Simulation summary

Formula & Space group & System & Functional & Remark & Result & measured \\
\hline
CsCdTl3 & P4/nmm & - & r²SCAN & - & calculated bandgap 0.00 eV & - \\
Ag2 Na1 Sb1 & I-42d & - & r²SCAN+rVV10 & - & density ρ 5.62 g/cc; cohesive energy of the solid 2.49 eV atom⁻¹; DOS at E_F 0.004 per eV per atom & - \\
RbTiTe2 & R3m & - & r²SCAN & - & ΔE_f -1.01 eV atom⁻¹ & - \\
O1 Se2 V2 & I4/mmm & - & r²SCAN & - & calculated bandgap 0.00 eV & - \\
Co7 Cu2 Ni1 & R-3m & double counting: fixed, kelvin: 600 & PBEsol+DMFT at 600 K with a fixed double counting, paramagnetic & - & charge gap of the paramagnetic DMFT solution 0.0 eV; mass enhancement m*/m from DFT+DMFT 2.1; Sommerfeld constant per formula unit calculated within DMFT 104.1 mJ/(mol K²); largest long-lived local moment along one axis in paramagnetic DMFT 0.8 μB; largest instantaneous local magnetic moment along one axis from DMFT 1.62 μB & - \\
O7 P2 V1 & P-1 & - & GGA-PBE & - & mean atomic volume 9.6 A^3/atom & O7 P2 V1 (P21): volume 12.38 Å³/atom (diffraction) \\
Nb9 Rh1 & P4/m & - & GGA-PBE & - & net magnetic moment μ 0.00 μB/atom & - \\
Fe1 N3 Ti2 & P-3m1 & - & r²SCAN & the magnetic order is undecided & net magnetic moment μ 0.00 μB/atom & - \\